Q: What does HSE06 hybrid DFT give for TlCu9MgMnSb4S13 (C2)?
A: The computed E_gap is 1.76 eV.

Q: What does HSE06 hybrid DFT give for Hf2N2Te (P4_2/mmc)?
A: The computed E_gap is 1.25 eV.

Q: What does HSE06 hybrid DFT give for Li2ZnGeS4 (Pc)?
A: The computed E_gap is 3.95 eV.
As measured, it has a band gap of 3.49 eV (β, monoclinic).

Q: What does HSE06 hybrid DFT give for Li59AuNb12O60 (P2/m)?
A: The computed E_gap is 3.26 eV.

Task: estimate the HSE06 hybrid DFT result for Bi3GeVMoO12 (Cc).
Answer: computed E_gap 3.63 eV

Task: estimate the HSE06 with spin-orbit coupling result for Cu2Se (P4_32_12).
Answer: computed E_gap 1.24 eV
Measurements on Cu2Se (phase not stated) find a band gap of 1.2 eV (298 K, direct).

Q: What does r2SCAN meta-GGA give for Co2V2O7 (P-1)?
A: The computed E_gap is 0.82 eV.

Task: estimate the DD-RSH-CAM with spin-orbit coupling result for GeSiB5 (Cm).
Answer: computed E_gap 2.01 eV

Q: What does r2SCAN+rVV10 give for Rb2HgSe (Fm-3m)?
A: The computed E_gap is 2.29 eV.

Task: estimate the HSE06 hybrid DFT result for K2Ag8MnAl5F28 (P2/m).
Answer: computed E_gap 3.23 eV

Task: estimate the G0W0 with spin-orbit coupling result for Ba2PtO3 (Immm).
Answer: computed E_gap 1.92 eV

Q: What does DFT (PBEsol) give for Hf10InGa3C6Sb (P3m1)?
A: The computed E_gap is 0.00 eV.

Q: What does r2SCAN meta-GGA give for Sn5Sb6 (R-3m)?
A: The computed E_gap is 0.00 eV.

Task: estimate the r2SCAN meta-GGA result for Cs2ZrTi3O9 (P6_3/m).
Answer: computed E_gap 4.44 eV

Task: estimate the r2SCAN+rVV10 result for VO2F (Cc).
Answer: computed E_gap 2.23 eV

Task: estimate the HSE06 hybrid DFT result for AcF3 (P6_3/mmc).
Answer: computed E_gap 9.05 eV

Q: What does r2SCAN meta-GGA give for La2IrBr2 (P-3m1)?
A: The computed E_gap is 0.00 eV.

Q: What does HSEsol give for Ag16ZnIn15Se16S15At (P1)?
A: The computed E_gap is 1.16 eV.

Q: What does r2SCAN meta-GGA give for ZnGaAsS (Pmm2)?
A: The computed E_gap is 1.14 eV.

Q: What does DD-r2SCANH with spin-orbit coupling give for BaGa2Te4 (P422)?
A: The computed E_gap is 1.16 eV.

Task: estimate the HSE06 hybrid DFT result for Cs5AuI4 (C2/m).
Answer: computed E_gap 3.96 eV

Task: estimate the HSE06 hybrid DFT result for KGaZrSe4 (C2/m).
Answer: computed E_gap 1.72 eV

Task: estimate the HSE06 hybrid DFT result for Pb3Ti2W2O13 (Fmm2).
Answer: computed E_gap 1.78 eV

Q: What does r2SCAN meta-GGA give for Ti2WC3 (P6_3/mmc) (no spin)?
A: The computed E_gap is 0.00 eV.

Q: What does HSE06 hybrid DFT give for AgCuReCl6 (R3)?
A: The computed E_gap is 2.40 eV.

Task: estimate the HSE06 hybrid DFT result for CaZrTeO6 (P312).
Answer: computed E_gap 4.56 eV

Q: What does r2SCAN+rVV10 give for BaS2 (C2/c)?
A: The computed E_gap is 1.92 eV.
Measurements on BaS2 (C2/c) find an optical gap of 2.7 eV (give or take 0.1, taken as an indirect gap, at room temperature, from a Tauc plot of transmittance, on a polycrystalline film).

Task: estimate the HSE06 hybrid DFT result for ordered Hg0.5Cd0.5P2 (P2_1/c).
Answer: computed E_gap 1.03 eV

Task: estimate the r2SCAN meta-GGA result for Ac3AsSe3 (R3c).
Answer: computed E_gap 1.55 eV

Q: What does HSE06 hybrid DFT give for NaMgAlB26C6N20 (P312)?
A: The computed E_gap is 1.97 eV.

Task: estimate the r2SCAN meta-GGA result for AgCuS (Cmcm).
Answer: computed E_gap 0.40 eV
When AgCuS (room-temperature orthorhombic (beta), Cmc21) is measured, the band gap is 1.25 eV (powder, 300 K, diffuse reflectance).

Task: estimate the HSE06 hybrid DFT result for InVTe2O8 (P2_1/c).
Answer: computed E_gap 4.08 eV